In2Si in I4/mcm | HSEsol | volume: 22 Å³/atom
La₂InGe₃Al₄ in Amm2 | r2SCAN | elastic Debye temperature: 201.8 K
AgF in I4/mmm, at the lattice parameters of HgF | HSE06 | theoretical band gap: 1.6 eV; vs expt.: unstrained AgF (rocksalt, Fm-3m): band gap 2.8 eV (indirect)
Hf₃C₂ in P3̄m1 | r²SCAN+SOC | volume: 15 Å³/atom
SrInAlGe2 in P3m1 | r²SCAN+SOC | density of states within about 0.2 eV of the Fermi level: 0.071 states/eV per atom
ScPd₂Ga₂ in P3̄m1 | HSE06 | volume: 18 Å³/atom
MgMoRu₂ in P4/mmm | PET-OMat-S (machine-learned potential) | lowest optical phonon at the zone centre (negative if imaginary): 97.82 cm⁻¹
TiPtCuIn in F4̄3m, at the lattice parameters of TiNiCuIn | PBEsol | lowest optical phonon at the zone centre (negative if imaginary): 130.9 cm⁻¹
alpha-NaFeO2-type SrHfN₂ in R3̄m, (0001) biaxial strain, ε = -1% | SCAN | theoretical band gap: 0.5 eV
defect chalcopyrite CdAl2Se4 in I-4 | HSE06 | energy of formation: -1.0 eV/atom
GaAsO4 in F-43m | r²SCAN+D3(BJ) | volume: 21 Å³/atom; vs expt.: GaAsO4 (P3121): volume 13.63 Å³/atom (293 K, diffraction)
Sc₂GaP in Cmcm, (001) biaxial strain, ε = -1% | PBEsol | volume: 19 Å³/atom
PbOsF6 in R-3 | MACE-MPA-0 (machine-learned potential) | shear modulus (Hill average): 8.49 GPa | Young's modulus (Hill average): 20.33 GPa | elastic constant C11: 22.83 GPa | elastic constant C12: -0.02 GPa | elastic constant C13: 7.67 GPa | elastic constant C33: 27.91 GPa
ScIn₂Ga₂N₅ in R3m | PBEsol (remark: doubtful) | static permittivity: 13
Li₂BaS₂ in P3̄m1 | PET-OMat-S+D3(BJ) (machine-learned potential) | volume: 22 Å³/atom
HfAuZn in P-6m2 | LDA | theoretical band gap: 0.0 eV
face-centered cubic Pd, (111) biaxial strain, ε = +0.75% | HSE06 | theoretical band gap: 0.0 eV; vs expt.: unstrained Pd (Fm-3m): band gap 0 eV (a metal, no gap)
GaAl₅P₅Sb in P3m1 | PBEsol | elastic Debye temperature: 426.6 K
Au₂CuPS₄ in I4̄ | PBEsol | lowest optical phonon at the zone centre (negative if imaginary): -27.64 cm⁻¹
21R-SiC | PBEsol (remark: without LO-TO splitting) | top optical phonon: 939 cm-1; vs expt.: SiC (3-layer polytype, F-43m): highest zone-centre phonon 795 cm⁻¹ (Raman)
SrAg₂GeS₄ in I222 | LDA | volume: 21 Å³/atom
Pd₃PtAg₄ in C222 | PET-MAD-S 1.6 (machine-learned potential) | shear modulus (Hill average): 44.71 GPa | Young's modulus (Hill average): 120.5 GPa | highest zone-centre vibration of the computed cell: 196.3 cm⁻¹ | energy of mixing from PdAg and PtAg in the I41/amd structure: -7.202 meV/atom | Poisson's ratio (Hill average): 0.348 | longitudinal speed of sound in a polycrystal: 3.961 km/s
InVO₄-V, (100) biaxial strain, ε = +1.5% | r²SCAN+SOC | volume: 11 Å³/atom; vs expt.: unstrained InVO4 (Cmcm): volume 13.53 Å³/atom (diffraction)
Zr2TiNi in P4/mmm | HSE06 | density of states within about 0.2 eV of the Fermi level: 0.727 states/eV per atom | mean Fermi velocity: 4.230 10⁵ m/s